DFT results

| compound | symmetry | case | experiment | theory | remark | result |
|---|---|---|---|---|---|---|
| sulfur(VI) oxide (SO$_{3}$) | P2$_{1}$/c | (010)-plane biaxial strain: +3%, cell clamped out of plane | - | GW (G₀W₀@HSE06) | - | theoretical direct band gap 9.849 eV |
| calcium silicon nitride (CaSiN$_{2}$) | I$\bar{4}$2d | - | CaSiN2 (Pbca): optical gap = 4.5 eV (at an unstated temperature, by diffuse reflectance) | GW (G₀W₀@HSE06) | - | theoretical direct band gap 6.388 eV |
| TiSi$_{4}$C$_{5}$ | I$\bar{4}$ | (001) in-plane biaxial strain of +1.2% | - | HSE06 | - | theoretical direct band gap 2.866 eV |
| Al$_{2}$AuAgO$_{4}$ | P$\bar{6}$m2 | uniaxial strain ε = +2% along [0001] | - | r2SCAN | - | theoretical direct band gap 2.291 eV |
| HgPdTl$_{2}$F$_{6}$ | C2/m | - | - | PBEsol0 | - | theoretical direct band gap 3.777 eV |
| ZnHg$_{3}$CdSe$_{5}$ | Imm2 | under 2 GPa pressure | - | r2SCAN+SOC | doubtful: the gap is so narrow that the bands may be crossed or inverted | theoretical direct band gap 0.020 eV |
| Zn$_{2}$GeSiN$_{4}$ | I$\bar{4}$ | - | - | PBEsol | - | theoretical direct band gap 2.542 eV |
| PtZrS$_{3}$Te | P3m1 | (0001) in-plane biaxial strain of +1% | - | r2SCAN+rVV10+SOC | - | theoretical direct band gap 0.638 eV |
| ScAlN2 | R3m | - | - | HSE06 | - | theoretical direct band gap 4.428 eV |
| PbCdTeO$_{6}$ | P312 | - | - | HSE06 | - | theoretical direct band gap 2.640 eV |
| Al$_{4}$GaSb$_{5}$ | I$\bar{4}$m2 | - | Al0.8Ga0.2Sb (alloy, F-43m): band gap = 1.49 eV (300 K, cast ingot, p-type 8.6e17 to 2.8e18 cm-3, optical) | SCAN0 | - | theoretical direct band gap 2.112 eV |
| Na$_{2}$H$_{2}$ClF$_{3}$ | Pm | (001)-plane biaxial strain: +4.5%, cell clamped out of plane | - | HSE06 | - | theoretical direct band gap 6.158 eV; strain-induced change in total energy 7.688 meV/atom; mean biaxial stress (tension positive) 1.641 GPa |
| tritin tetraoxide (Sn$_{3}$O$_{4}$) | P2$_{1}$/c | (100)-plane biaxial strain: +3.6%, cell clamped out of plane | - | Hartree-Fock | - | theoretical direct band gap 8.453 eV |
| AuMg2AlTe4 | I-42m | pressure: 1.5 GPa | - | HSE06 | - | theoretical direct band gap 2.204 eV |
| cobalt phosphosulphide (CoPS) | Pmn2$_{1}$ | +2% [100] uniaxial strain, lateral dimensions fixed | - | revTPSS | - | theoretical direct band gap 1.010 eV |
| InAl2P3 | Imm2 | at 4 GPa | - | HSE06 | - | theoretical direct band gap 2.274 eV |
| AlGa$_{2}$InAs$_{4}$ | P$\bar{4}$2m | - | - | HSE06 | - | theoretical direct band gap 1.248 eV |
| antifluorite dimagnesium germanide | Fm$\bar{3}$m | - | smallest direct gap = 1.64 eV | HSE06 | - | theoretical direct band gap 1.694 eV |
| BeZnSe2 | R3m | +3% uniaxial strain along [0001] | - | PBEsol | - | theoretical direct band gap 1.970 eV |
| CdLiNaO$_{2}$ | P3m1 | (11$\bar{2}$0) in-plane biaxial strain of +3% | - | r2SCANh | - | theoretical direct band gap 2.085 eV |
| sodium tellurate(VI) (Na$_{2}$TeO$_{4}$) | I4/mmm | - | - | HSE06 | - | theoretical direct band gap 3.759 eV |
| TiSiO4 | F-43m | - | - | r2SCAN0 | - | theoretical direct band gap 7.322 eV |
| zinc-blende InP | F-43m | -0.75% biaxial strain in the (110) plane | unstrained InP (sphalerite, F-43m): band gap = 1.35 eV (at Γ) | HSE06 | - | theoretical direct band gap 1.417 eV |
| tantalum(III) nitride (TaN) | I4$_{1}$md | - | - | HSEsol | - | theoretical direct band gap 1.354 eV |
| Al$_{4}$As$_{3}$Sb | Pmm2 | (001)-plane biaxial strain: +1%, cell clamped out of plane | - | DD-r2SCANH | - | theoretical direct band gap 1.661 eV |
| tetragonal BaO2 | I4/mmm | +3% shear strain between [001] and [110] | - | DSH | doubtful: differences from other cells or methods may come from unequal k-meshes, smearings or other settings | theoretical direct band gap 5.463 eV |
| Na2HgSiS2Se2 | Fmm2 | - | - | DD-PBE0 | - | theoretical direct band gap 2.522 eV |
| PbB$_{2}$ZrS$_{3}$O$_{3}$ | P1 | - | - | PBE0-1/3 | - | theoretical direct band gap 4.832 eV |
| LiSn2Br5 | P-1 | on the lattice of LiSn2Cl5 | - | DD-r2SCANH+SOC | - | theoretical direct band gap 3.057 eV |
| Al$_{2}$B$_{3}$N$_{5}$ | Imm2 | (001) in-plane biaxial strain of -1% | - | B1WC | - | theoretical direct band gap 4.561 eV |
| CuCNS | P63mc | +1.8% shear strain between [0001] and [1-100] | CuCNS (rhombohedral beta-CuCNS, R3m): smallest direct gap = 3.84 eV (film, UV-vis absorption) | r2SCAN | - | theoretical direct band gap 2.666 eV |
| Be$_{5}$STe$_{4}$ | R3m | - | - | LDA | - | theoretical direct band gap 1.832 eV |